Simulation summary

- Au2GaPb2 (Cmc21), uniaxially strained by -1.5% along [100]: DFT (PBEsol) average volume per atom 24.8 A^3/atom
- BaSrPdAg3Ga4 (I212121): r2SCAN meta-GGA average volume per atom 22.2 A^3/atom
- MgRh6Pt (C2/m), under 2.5 GPa pressure: DFT (PBEsol) average volume per atom 13.8 A^3/atom
- CoNi3SiGe (P3m1): DFT (PBEsol) average volume per atom 10.9 A^3/atom
- BaNa4Y4 (I4/mmm): r2SCAN meta-GGA average volume per atom 36.4 A^3/atom
- Zn2Cd2S2SeTe (Aem2): Stillinger-Weber (force field) average volume per atom 25.1 A^3/atom
- HfH2S2 (C2/m): rev-vdW-DF2 average volume per atom 19.2 A^3/atom
- SrAuAs (P-6m2): PET-OMAD-S (machine-learned potential) average volume per atom 24.3 A^3/atom
- La5V2O12 (C2/m), ISPIN = 1: DFT (PBEsol) average volume per atom 14.5 A^3/atom
- UFe4C4 (I4/m): SevenNet-0 (machine-learned potential) average volume per atom 10.2 A^3/atom
- CdMg7S6Se2 (P3m1), +1% (0001) biaxial strain: r2SCAN meta-GGA average volume per atom 24.1 A^3/atom
- C16H4Cl4N4 (P-1), under 4 GPa pressure: r²SCAN+D3(BJ)-ATM average volume per atom 10.6 A^3/atom [measured: C16H4Cl4N4 (P-1) at ambient pressure: volume 12.89 Å³/atom (296 K, diffraction)]
- Zr2Nb4TaMoGe4 (I4mm): DFT (PBEsol) average volume per atom 17.2 A^3/atom
- Ni3Sb4 (C2/m), under 7.5 GPa pressure: r2SCAN meta-GGA average volume per atom 17.5 A^3/atom
- InGa2BN4 (P-4m2): MS1 average volume per atom 10.8 A^3/atom
- MgSc2SiSe6 (R-3): r2SCAN meta-GGA average volume per atom 22.8 A^3/atom
- IrIn4 (Im-3m): HSEsol average volume per atom 23.5 A^3/atom
- KYHfTiO6 (F-43m), under 8 GPa pressure: PET-MAD-S 1.6 (machine-learned potential) average volume per atom 12.0 A^3/atom
- In5AlN4Sb2 (P3m1): r2SCAN meta-GGA average volume per atom 19.2 A^3/atom
- TiNiAl6 (C2): HSEsol average volume per atom 14.6 A^3/atom
- cubic perovskite potassium nickel trifluoride: SevenNet-0 (machine-learned potential) average volume per atom 13.5 A^3/atom
- Zr3In2Ga (P4/mmm), uniaxially strained by -2.25% along [100]: PET-OMat-S (machine-learned potential) average volume per atom 20.9 A^3/atom
- Rb2NbI6 (Fm-3m): BEEF-vdW average volume per atom 44.8 A^3/atom
- tantalum ditelluride (TaTe2) (P63/mmc): r²SCAN+rVV10 average volume per atom 27.3 A^3/atom [measured: TaTe2 (C2/m): volume 26.32 Å³/atom (diffraction)]